Crystal, Symmetry, Method, Bulk modulus B [GPa], observed
Ba₂SrCaS₄, P2/m, r2SCAN meta-GGA, 50, -
BaTiS₃, P4mm, GGA-PBEsol, 70, "BaTiS3 (P63/mmc): bulk modulus = 55.4 GPa (powder, synchrotron XRD in a diamond anvil cell)"
TaRu7, Fm-3m, PET-MAD-S 1.6 (machine-learned potential), 250, -
Sc2ZrNiCu2Ga3, Ima2, SevenNet-0 (machine-learned potential), 106, -
InGaAlSe₃, Cm, PET-OMat-S+D3(BJ) (machine-learned potential), 25, -
Li7Ga, P-1, HSE06 hybrid DFT, 19, -
VPt₃Zn₂, P4/mmm, SevenNet-l3i5 (machine-learned potential), 170, -
Mg₃ZnTi₂Si₂O₁₂, P1, SevenNet-l3i5+D3(BJ) (machine-learned potential), 100, -
Cu₂ZnSiS₄, Ama2, MACE-MPA-0 (machine-learned potential), 76, -
KPtH3, P63/mmc, PET-OMat-S (machine-learned potential), 29, -
Pd₆AuPt, P4/mmm, GGA-PBEsol, 211, -
Ba5Ga5Al, P-6m2, PET-OMAD-S (machine-learned potential), 27, -
Ca₃YTe₄, Cmmm, GGA-PBEsol, 47, -
AuSnSb, F4̄3m, r2SCAN meta-GGA, 75, -
Al3PAs2, P-3m1, GFN1-xTB (tight binding), 89, -
MgHg₂ZnSe₄, Aem2, MACE-MPA-0 (machine-learned potential), 44, -